Calculated properties

* CsHF in C2/m: r2SCAN lattice parameter a 5.888 Å, lattice parameter b 5.888 Å, lattice parameter c 8.612 Å, volumetric mass density 3.594 g/cm^3, mean nearest-neighbour distance 2.007 Å, angle β between the conventional lattice vectors a and c 108.8 deg
* ordered Mg0.5Zn0.5O in P63mc, at 1.5 GPa: r2SCAN lattice parameter a 3.227 Å, lattice parameter c 10.39 Å, volumetric mass density 4.313 g/cm^3, mean nearest-neighbour distance 1.963 Å, shortest bond length from O to its first coordination sphere 1.956 Å, longest O–neighbour distance in the first coordination sphere 1.977 Å
* AgCuMgSnTe4 in I-4, uniaxial [001] strain of -1%: r2SCAN lattice parameter a 6.390 Å, lattice parameter c 12.41 Å, volumetric mass density 5.407 g/cm^3, mean nearest-neighbour distance 2.658 Å, shortest bond length from Te to its first coordination sphere 2.572 Å, longest Te–neighbour distance in the first coordination sphere 2.821 Å
* RhAsSe in P213, +1.5% biaxial strain in the (111) plane: r2SCAN lattice parameter a 6.007 Å, volumetric mass density 7.872 g/cm^3, mean nearest-neighbour distance 2.452 Å, shortest bond length from Se to its first coordination sphere 2.428 Å, longest Se–neighbour distance in the first coordination sphere 2.554 Å, perpendicular strain ε⊥ along the (111) normal -1.113 %; vs expt.: unstrained RhAsSe (pyrite-type derivative): density = 8.16 g/cm³ (298 K, X-ray density)
* ordered Mg0.2Zn0.8Se0.6Te0.4 in Cm, (001) biaxial strain, ε = -2%: r2SCAN lattice parameter a 13.55 Å, lattice parameter b 4.099 Å, lattice parameter c 10.28 Å, volumetric mass density 5.121 g/cm^3, mean nearest-neighbour distance 2.487 Å, shortest bond length from Zn to its first coordination sphere 2.433 Å
* La2Rh in R-3m: PBEsol lattice parameter a 4.242 Å, lattice parameter c 16.97 Å, volumetric mass density 7.170 g/cm^3, mean nearest-neighbour distance 2.844 Å
* CuSiSO2 in Pmc21, at 4 GPa: r2SCAN+D3(BJ) lattice parameter a 2.902 Å, lattice parameter c 7.662 Å, volumetric mass density 3.999 g/cm^3, mean nearest-neighbour distance 1.797 Å, shortest bond length from O to its first coordination sphere 1.595 Å, longest O–neighbour distance in the first coordination sphere 1.659 Å
* MgSeO4 in I-4: HSE06 lattice parameter a 5.428 Å, lattice parameter c 7.840 Å, volumetric mass density 2.405 g/cm^3, mean nearest-neighbour distance 1.682 Å
* CaAl2Se4 in Cccm: HSE06 lattice parameter a 6.222 Å, lattice parameter b 10.69 Å, lattice parameter c 10.69 Å, volumetric mass density 3.832 g/cm^3, mean nearest-neighbour distance 2.498 Å; vs expt.: a = 6.33 Å (crystal structure determination, on the paper's own axes)
* Al8NP7 in P-4m2, at 3 GPa: r2SCAN lattice parameter a 7.477 Å, lattice parameter c 5.243 Å, volumetric mass density 2.531 g/cm^3, mean nearest-neighbour distance 2.206 Å, shortest bond length from Al to its first coordination sphere 1.969 Å, longest Al–neighbour distance in the first coordination sphere 2.359 Å
* AuTlBr4 in C2/m, (010) biaxial strain, ε = -0.75%: r2SCAN+rVV10 lattice parameter a 7.667 Å, lattice parameter b 12.91 Å, lattice parameter c 4.125 Å, volumetric mass density 6.225 g/cm^3, mean nearest-neighbour distance 2.604 Å, shortest bond length from Au to its first coordination sphere 2.451 Å
* InPS4 in I-4, uniaxial [001] strain of +0.5%: r2SCAN lattice parameter a 5.728 Å, lattice parameter c 9.091 Å, volumetric mass density 3.051 g/cm^3, mean nearest-neighbour distance 2.120 Å, shortest bond length from In to its first coordination sphere 2.499 Å, longest In–neighbour distance in the first coordination sphere 2.499 Å; vs expt.: unstrained InPS4 (I-4): a = 5.6, c = 9.02 Å (structure determination); unstrained InPS4 (tetragonal, I-4): density = 3.16 g/cm³
* Rb2PdH6 in Fm-3m: r2SCAN lattice parameter a 8.526 Å, volumetric mass density 3.037 g/cm^3, mean nearest-neighbour distance 1.946 Å, shortest bond length from Pd to its first coordination sphere 1.629 Å, longest Pd–neighbour distance in the first coordination sphere 1.629 Å
* SrMg2Ag3 in P6/mmm: r2SCAN lattice parameter a 5.965 Å, lattice parameter c 4.436 Å, volumetric mass density 5.585 g/cm^3, mean nearest-neighbour distance 2.914 Å, mean nearest-neighbour (NN) distance of strontium for a coordination number of 18 3.626 Å
* ordered Mg0.5Cd0.5Te in P-4m2, at 0.5 GPa: r2SCAN lattice parameter a 4.592 Å, lattice parameter c 6.456 Å, volumetric mass density 4.780 g/cm^3, mean nearest-neighbour distance 2.795 Å, shortest bond length from Mg to its first coordination sphere 2.783 Å, longest Mg–neighbour distance in the first coordination sphere 2.783 Å
* Pt5Sn in C2/m: r2SCAN lattice parameter a 4.866 Å, lattice parameter b 8.641 Å, lattice parameter c 4.811 Å, volumetric mass density 18.95 g/cm^3, mean nearest-neighbour distance 2.801 Å, angle β between the conventional lattice vectors a and c 108.6 deg
* ordered Ga0.75Al0.25P in R3m, uniaxial [0001] strain of -2.4%: PBEsol lattice parameter a 3.869 Å, lattice parameter c 36.81 Å, volumetric mass density 3.758 g/cm^3, mean nearest-neighbour distance 2.330 Å, shortest bond length from Al to its first coordination sphere 2.334 Å, longest Al–neighbour distance in the first coordination sphere 2.352 Å
* SnPt2S6 in C2/m: r2SCAN+D3(BJ) lattice parameter a 11.36 Å, lattice parameter b 3.578 Å, lattice parameter c 9.913 Å, volumetric mass density 6.303 g/cm^3, mean nearest-neighbour distance 2.403 Å, angle β between the conventional lattice vectors a and c 113.6 deg
* Rh4Ni in I4/m: r2SCAN lattice parameter a 5.926 Å, lattice parameter c 3.741 Å, volumetric mass density 11.89 g/cm^3, mean nearest-neighbour distance 2.632 Å
* CB4Cl6O in R3m, at 4.5 GPa: r2SCAN+D3(BJ) lattice parameter a 10.19 Å, lattice parameter c 6.929 Å, volumetric mass density 2.272 g/cm^3, mean nearest-neighbour distance 1.601 Å, shortest bond length from C to its first coordination sphere 1.125 Å, longest C–neighbour distance in the first coordination sphere 1.125 Å; vs expt.: CB4Cl6O (R3m) at ambient pressure: a = 11.15, c = 7.586 Å (292 K, diffraction)
* Ir3Co2 in I4/mmm: PBEsol lattice parameter a 2.645 Å, lattice parameter c 17.97 Å, volumetric mass density 18.34 g/cm^3, mean nearest-neighbour distance 2.569 Å, mean nearest-neighbour (NN) distance of iridium for a coordination number of 12 2.622 Å
* V5Pd in Cmmm, uniaxial [001] strain of -1.5%: r2SCAN lattice parameter a 4.396 Å, lattice parameter b 12.34 Å, lattice parameter c 2.955 Å, volumetric mass density 7.482 g/cm^3, mean nearest-neighbour distance 2.492 Å, shortest bond length from V to its first coordination sphere 2.451 Å
* Pb5CdS6 in C2/m: HSE06 lattice parameter a 7.240 Å, lattice parameter b 12.44 Å, lattice parameter c 7.242 Å, volumetric mass density 7.247 g/cm^3, mean nearest-neighbour distance 2.828 Å, angle β between the conventional lattice vectors a and c 109.6 deg
* beta-HfMo2O8 in C2/c, +1% biaxial strain in the (001) plane: r2SCAN lattice parameter a 11.57 Å, lattice parameter c 7.447 Å, volumetric mass density 5.755 g/cm^3, mean nearest-neighbour distance 1.828 Å, shortest bond length from Hf to its first coordination sphere 2.128 Å, longest Hf–neighbour distance in the first coordination sphere 2.321 Å; vs expt.: HfMo2O8 (C2/c): a = 11.414, b = 7.91, c = 7.439 Å (powder X-ray diffraction, on the paper's own axes)
* HgNO2 (mercury(I) nitrite) in P21/c, at 1.5 GPa: r2SCAN+D3(BJ) lattice parameter a 4.019 Å, lattice parameter b 10.72 Å, lattice parameter c 6.025 Å, volumetric mass density 6.624 g/cm^3, mean nearest-neighbour distance 1.497 Å, shortest bond length from O to its first coordination sphere 1.228 Å
* chalcopyrite magnesium silicon diphosphide, uniaxial [001] strain of -1.5%: r2SCAN lattice parameter a 5.744 Å, lattice parameter c 10.03 Å, volumetric mass density 2.294 g/cm^3, mean nearest-neighbour distance 2.321 Å, shortest bond length from P to its first coordination sphere 2.247 Å, longest P–neighbour distance in the first coordination sphere 2.247 Å; vs expt.: unstrained MgSiP2 (I-42d): a = 5.721 Å; unstrained MgSiP2 (chalcopyrite, I-42d): density = 2.3 g/cm³ (298 K, X-ray)
* Zr2PdGa in P4/mmm: r2SCAN lattice parameter a 3.068 Å, lattice parameter c 7.803 Å, volumetric mass density 8.108 g/cm^3, mean nearest-neighbour distance 2.913 Å
* ordered W0.5Mo0.5Si0.5Ge1.5 in Amm2: r2SCAN lattice parameter a 4.657 Å, lattice parameter b 4.659 Å, lattice parameter c 8.092 Å, volumetric mass density 9.944 g/cm^3, mean nearest-neighbour distance 2.639 Å
* ordered Sn0.125Si0.875 in Amm2, uniaxial [001] strain of +1.5%: r2SCAN lattice parameter a 3.927 Å, lattice parameter b 7.864 Å, lattice parameter c 11.34 Å, volumetric mass density 2.990 g/cm^3, mean nearest-neighbour distance 2.386 Å, shortest bond length from Si to its first coordination sphere 2.338 Å
* Fe3Ga in Immm, +1% uniaxial strain along [010]: r2SCAN lattice parameter a 3.042 Å, lattice parameter b 4.066 Å, lattice parameter c 7.945 Å, volumetric mass density 8.018 g/cm^3, mean nearest-neighbour distance 2.474 Å, shortest bond length from Fe to its first coordination sphere 2.452 Å
* Bi2OSe2 in Cmc21: r2SCAN lattice parameter a 4.018 Å, lattice parameter b 15.82 Å, lattice parameter c 7.905 Å, volumetric mass density 7.823 g/cm^3, mean nearest-neighbour distance 2.479 Å, mean shortest distance from Bi to any other atom 2.260 Å
* BaTeWO6 in P3: PBEsol lattice parameter a 5.592 Å, lattice parameter c 5.351 Å, volumetric mass density 6.243 g/cm^3, mean nearest-neighbour distance 1.954 Å